Calculated properties

Sb7Te (0001) [R-3m] by r2SCAN+rVV10 -> surface energy σ 0.3 J/m2
Mo3O14P4 [P-1] by r2SCAN+U (remark: the magnetic order is undecided) -> magnetic moment 0.1 Bohr magnetons per atom
AgAu2Ga2O6Sc (100) [C2/m] by DFT (r2SCAN) -> surface energy σ 0.8 J/m2
Cs16Ag7Bi8RhCl48 [Fm-3m], (100) surface by DFT (r2SCAN) -> surface energy σ 0.2 J/m2
BaMgSn [P4/nmm] by DFT (r2SCAN) -> magnetic moment 0.0 Bohr magnetons per atom
AuGaNi (001) [P4mm], sites: 1 by RPA, on RPBE's structures (remark: relaxed again to a volume 8% larger than its try's) -> RPA adsorption energy of OH 0.78 eV
enargite (AsCu3S4) by r2SCANh -> theoretical minimum vertical gap between the valence and conduction bands 0.97 eV, theoretical density 4.52 g cm⁻³, formation energy with respect to competing phases -6 meV atom⁻¹ [experiment: smallest direct gap = 1.44 eV (optical and photocurrent spectra), density = 4.37 g/cm³ (orthorhombic, experimental)]
Cu2KPSe4 [P3121] by r2SCAN+rVV10 -> magnetic moment 0.0 Bohr magnetons per atom